Calculated properties

At the DFT-PBEsol level, La5N4As (Immm) shows a volume of 20.2 Å³/atom.
According to MACE-MPA-0 (machine-learned potential), Ba2NbMoO6 (Fm-3m) (at 5 GPa) (remark: not the ground state) has a volume of 14.1 Å³/atom.
According to DFT-r2SCAN, BaCaMg4P4 (Cmme) has a volume of 22.9 Å³/atom.
According to r2SCAN+rVV10, MoVPt2S8 (P2) has a volume of 18.8 Å³/atom.
According to rev-vdW-DF2, MgSe (R-3m) has a volume of 29.2 Å³/atom.
At the DFT-PBEsol level, ScSiIO6 (P312) shows a volume of 10.7 Å³/atom.
According to vdW-DF2, PbSnMgTe3 (Imm2) (+3% biaxial strain in the (100) plane) has a volume of 37.1 Å³/atom.
According to PET-OMat-S (machine-learned potential), NbRu2Mg (Fm-3m) has a volume of 15.5 Å³/atom.
At the DFT-PBEsol level, In2GaS (Cmcm) (-1% biaxial strain in the (010) plane) shows a volume of 21.6 Å³/atom.
According to HSE06+D3, Sn3PtS2Se6 (P2/m) has a volume of 24.6 Å³/atom.
At the DFT-PBEsol level, Ti2NbCo3 (Amm2) shows a volume of 13.3 Å³/atom.
According to DFT-PBEsol, Rh3Ni2 (R-3m) has a volume of 12.5 Å³/atom.
At the DFT-PBEsol level, Cu2CaGeTe4 (Aem2) shows a volume of 27.8 Å³/atom.
At the DFT-HSE06 level, TaSTe (F-43m) shows a volume of 24.5 Å³/atom.
According to DFT-r2SCAN, Ba4GeTeIBr (Imma) (Imma order with 100% unlike pairs) has a volume of 42.9 Å³/atom.
According to DFT-r2SCAN, ZrRuFePb (F-43m) has a volume of 16.5 Å³/atom.
At the MACE-MPA-0 (machine-learned potential) level, Sr3ZrTiRuO9 (Amm2) shows a volume of 13.2 Å³/atom.
At the DFT-PBEsol level, Mo5Ru3Ni2 (Cm) (at 10 GPa) shows a volume of 13.3 Å³/atom.
According to DFT-PBEsol, AgAuGa2Se4 (C2) has a volume of 24.4 Å³/atom.
According to DFT-PBEsol, RuPd3Ir2Si3 (Ima2) has a volume of 13.9 Å³/atom.
At the PET-OMat-S (machine-learned potential) level, orthorhombic tridymite (SiO2) (C222_1) (-1% uniaxial strain along [100]) shows a volume of 15.4 Å³/atom. Experiment gives unstrained SiO2 (C2221) a volume of 15.08 Å³/atom (diffraction).
At the PET-OMAD-S (machine-learned potential) level, PbGe3 (R3m) shows a volume of 27.1 Å³/atom.
At the DFT-PBEsol level, Co3PtCu (R3m) (at 2.5 GPa) shows a volume of 11.7 Å³/atom.
According to GFN1-xTB (tight binding), GaAl2P3 (P3m1) (-1.6% uniaxial strain along [0001]) has a volume of 21.6 Å³/atom.
According to DFT-PBEsol, Tl2InBr4Cl (I4mm) has a volume of 34.8 Å³/atom.
According to DFT-r2SCAN, Mg8Pt4Pd2ZnCu (P2/m) has a volume of 15.6 Å³/atom.
According to DFT-PBEsol, CoNi3Ge2 (P4mm) (+0.8% biaxial strain in the (001) plane) has a volume of 11.9 Å³/atom.
According to DFT-PBEsol, MgBi (P6_3/mmc) has a volume of 27.5 Å³/atom.
According to DFT-PBEsol, MgCdSSe (R3m) (+1.5% uniaxial strain along [0001]) has a volume of 25.5 Å³/atom.
According to DFT-r2SCAN, PbTeWO6 (P3) has a volume of 15.2 Å³/atom.
At the DFT-PBEsol level, Nb3Te5 (P1) shows a volume of 24.4 Å³/atom.
At the TM level, Cr6PdGa (Pm-3) shows a volume of 11.9 Å³/atom.